compound & symmetry & case & functional & remark & volume [Å³/atom] & experiment \\
\hline
GeSn₆C & P3m1, No. 156 & - & HSE06 & - & 28 & - \\
CaScTaPt₂ & I4̄m2, No. 119 & - & HISS & - & 21 & - \\
InBi & P4/nmm, No. 129 & - & TM & doubtful: it relaxed to a cell whose proportions differ from the given one's by over 8% & 29 & volume = 29.88 Å³/atom (diffraction) \\
SrPbS₂O₈ & P3̄m1, No. 164 & - & r2SCAN & - & 16 & - \\
La₂Co₄Si₃Ge & Amm2, No. 38 & - & SevenNet-l3i5 (machine-learned potential) & - & 16 & - \\
W₂Ni₆Mg₃Zn & I4mm, No. 107 & - & MACE-MPA-0 (machine-learned potential) & - & 13 & - \\
IrPTe & P2₁3, No. 198 & - & HSE06 & - & 18 & - \\
NbMo & Imma, No. 74 & - & HSE06 & - & 17 & - \\
PNO & I212121 & +1% biaxial strain in the (010) plane & PET-MAD-S 1.6 (machine-learned potential) & - & 13 & - \\
SrCaN₂H & P1̄, No. 2 & - & PET-OMat-S (machine-learned potential) & - & 17 & - \\
AlSiCN & P3m1, No. 156 & - & LAK & - & 10 & - \\
Si₂CSn & Fmm2, No. 42 & +3% biaxial strain in the (010) plane & BEEF-vdW & - & 20 & - \\